crystal, space group, system, experimental value, functional, remark, result
La2N2Pd, #139, -, -, PET-OMat-S (machine-learned potential), -, bulk modulus 100 GPa
AgAl4CoNi2, #123, "neutral Ag-site vacancy (VAg), periodic cell with 32 atoms", -, DFT-LDA, -, density of states within about 0.4 eV of the Fermi level 0.485 states/eV per atom; spin polarisation near the Fermi level -10.01 %; largest spin moment on one atom 0.534 μB
AsSBr, P21/m, -, -, HISS, -, calculated smallest direct gap 2.179 eV
In3N8Sc3Y2, #12, "Lu dopant on an Y site (LuY), 1/4 substitution", -, r2SCAN+rVV10, -, substitution energy -0.4 eV
CoPtF6, R-3, -, volume = 12.46 Å³/atom (diffraction), MACE-MPA-0 (machine-learned potential), -, volume 14 Å³ per atom
SrAu3, R-3m, "(11-20) surface, 7.0 Å film", -, HSE, -, calculated band gap 0.0 eV
GaGeLaRh2, #107, "In dopant on a Ga site (InGa), 1/5 substitution", -, r²SCAN, -, substitution energy 0.9 eV
ordered Mg0.25Zn0.75Se, #215, "neutral Zn-site vacancy (VZn), vs. pure elements, 32 atoms/cell", -, r²SCAN, -, defect formation energy 4.0 eV
CrRbSe2, #160, "(11-20) surface, 7.6 Å slab", -, BLYP, -, ionization potential 2.7 eV
Ge2N2O, #8, "Zn dopant on a Ge site (ZnGe), 1/12 substitution", -, HSE, -, substitution energy 4.5 eV
Cd2Cl6Mg, #12, "nanosheet, 1 ML", -, SevenNet-l3i5+D3(BJ) (machine-learned potential), -, energy of formation -1.4 eV per atom
BiLa6Se5, #12, -, -, PET-OMAD-S (machine-learned potential), -, shear modulus (Hill average) 23.31 GPa; Young's modulus (Hill average) 62.71 GPa; Poisson's ratio (Hill average) 0.345; longitudinal speed of sound in a polycrystal 3.766 km/s; transverse speed of sound in a polycrystal 1.832 km/s; elastic Debye temperature 200.3 K
FePTe, P21/c, "(001) surface, 5.5 Å film", -, HSE, -, work function 4.5 eV
SeTeTlY, #187, "(11-20) surface, 10.5 Å slab", -, WC, -, ionization potential 4.3 eV
Br6MnNa2Sn, #146, "neutral antisite Br on the Sn sublattice (BrSn), periodic cell with 40 atoms", -, r²SCAN, doubtful, mean outward shift of the defect site's first shell of neighbours 0.241 Å; largest shift of a host atom 0.388 Å
In3Ni2, #164, -, -, r²SCAN, -, density of states within about 0.4 eV of the Fermi level 0.332 states/eV per atom
Sc5TiAs6, C2/m, "(010) surface, 11.4 Å film", -, r2SCAN+SOC, -, work function 3.8 eV
ordered InP0.625Sb0.375, #1, "Te dopant on a Sb site (TeSb) (site 1 of 3), 1/6 substitution", -, r2SCAN+SOC, doubtful: it includes the strain energy of another functional's geometry, substitution energy 0.1 eV
Cd4Mg2S3Se3, #156, "neutral O interstitial (O_i), vs. pure elements, 36 atoms/cell", -, SevenNet-0 (machine-learned potential), -, defect formation energy -0.4 eV
N2RuZr4, #63, "F dopant on a N site (FN), 1/8 substitution", -, r2SCAN+SOC, doubtful: it includes the strain energy of another functional's geometry, substitution energy -0.4 eV
TiRh2Pd, P4/mmm, -, -, r²SCAN, -, lattice constant a 3.885 Å; lattice constant c 3.769 Å; density 10.51 g/cm³; mean distance to the nearest neighbour 2.707 Å; mean distance from Pd to its 12 nearest neighbours 2.720 Å
F2NiSe6, #12, -, -, r2SCAN+rVV10, -, hole mass (harmonic mean over directions) 0.784 m_e
AsIn4N3, #8, "Ge dopant on an In site (GeIn) (next to 4 N), 1/16 substitution", -, rev-vdW-DF2, -, density of states within about 0.4 eV of the Fermi level 0.113 states/eV per atom
Au3LiNa2, #194, "Ag dopant on a Na site (AgNa), 1/12 substitution", -, GGA-PBEsol, -, substitution energy 0.6 eV